Task: estimate the r2SCAN meta-GGA result for CoPd2 (P4/nmm) (remark: the magnetic order is undecided).
Answer: largest atomic moment 2.16 μB, magnetisation 0.72 T, size of the spin polarisation at Fermi level 63 % and lead of parallel spins over the best other order 5 meV per magnetic atom

Task: estimate the r2SCAN meta-GGA result for Co23OsPt8 (Amm2, #38).
Answer: largest atomic moment 2.11 μB, magnetisation 1.41 T, size of the spin polarisation at Fermi level 28 % and lead of parallel spins over the best other order 44 meV per magnetic atom

Task: estimate the r2SCAN+U result for LaY8Mn7O24 (P-1, #2).
Answer: largest atomic moment 3.42 μB, magnetisation 0.68 T and lead of parallel spins over the best other order 6 meV per magnetic atom

Task: estimate the r2SCAN+U result for LiMg3Ti7SiO16 (P1, #1).
Answer: largest atomic moment 0.68 μB, magnetisation 0.00 T and lead of parallel spins over the best other order -9 meV per magnetic atom

Q: What does r2SCAN+rVV10 give for CsTi3Bi4Se (P6/mmm) (remark: the magnetic order is undecided)?
A: The largest atomic moment is 0.11 μB, the magnetisation is 0.01 T, the size of the spin polarisation at Fermi level is 1 % and the lead of parallel spins over the best other order is 1 meV per magnetic atom.

Q: What does r2SCANh give for NiTa2O6 (P321, #150)?
A: The largest atomic moment is 1.69 μB, the magnetisation is 0.00 T and the lead of parallel spins over the best other order is -1 meV per magnetic atom.
In experiments on NiTa2O6 (P42/mnm), the ordered moment is 1.93 μB (for Ni, at 2 K, by neutron diffraction, on a powder).

Q: What does r2SCANh give for La4OsMo5O24 (P1, #1) (remark: the magnetic order is undecided)?
A: The largest atomic moment is 0.68 μB, the magnetisation is 0.05 T and the lead of parallel spins over the best other order is -0.2 meV per magnetic atom.

Task: estimate the r2SCAN meta-GGA result for Fe3Co7 (P4/mmm, #123).
Answer: largest atomic moment 2.99 μB, magnetisation 2.25 T, size of the spin polarisation at Fermi level 66 % and lead of parallel spins over the best other order 137 meV per magnetic atom
Experimentally, Fe3Co7 (Im-3m) has a saturation magnetisation of 1.933 T (298 K).